hexagonal-diamond germanium (space group P6₃/mmc, No. 194), ε_[11̄00] = +3%, uniaxial by GFN1-xTB (tight binding) → cell volume per atom 24.7 Å³/atom; vs lab value: unstrained Ge (Fd-3m): volume = 22.63 Å³/atom (298 K, diffraction)
CsGaTe₂ (space group C2/c, No. 15) by vdW-DF3-opt2 → cell volume per atom 39.2 Å³/atom